Calculated properties

GaNbO4 (space group Cmmm) | PBEsol | mean atomic volume: 11 A^3/atom; vs measured: GaNbO4 (C2): volume = 12.59 Å³/atom (diffraction)
gold (space group #229) | PW91 | mean atomic volume: 18 A^3/atom; vs measured: Au (Fm-3m): volume = 16.96 Å³/atom (diffraction)
NbV4Si3 (space group I4/mcm) | PBEsol | mean atomic volume: 13 A^3/atom
TiGeSi2C2Sn2 (space group #156) | SevenNet-l3i5 (machine-learned potential) | mean atomic volume: 19 A^3/atom